With DFT-PBEsol, we obtain for Cs$_{2}$IrF$_{5}$ in P4/mmm an average volume per atom of 21.6 A^3/atom.

With DFT-r2SCAN, we obtain for rutile VO$_{2}$ (sheared by +0.75% between the [110] and [001] axes) a net magnetic moment μ of 0.33 μB/atom.

With DFT-PBEsol, we obtain for AgBi$_{2}$S$_{3}$Cl in P2$_{1}$/m (+2% (001) biaxial strain) a lattice constant a of 7.796 Å, a cell length b of 4.047 Å, a unit-cell parameter c of 10.45 Å, a D$_{calc}$ of 6.805 g/cm3, a nearest-neighbor distance averaged over all atoms of 2.661 Å and a smallest first-neighbour distance of bismuth of 2.587 Å. When AgBi2S3Cl (P21/m) is measured, a = 7.765, b = 3.999, c = 10.829 Å (X-ray diffraction, on the paper's own axes).

With MACE-MPA-0+D3(BJ) (machine-learned potential), we obtain for orthorhombic SiSe$_{2}$ ((001) biaxial strain, ε$_{∥}$ = +3%, ε$_{⊥}$ = 0) an elastic strain energy of 5.141 meV/atom and a direction-averaged in-plane stress σ$_{ip}$ (positive for tension) of 0.841 GPa.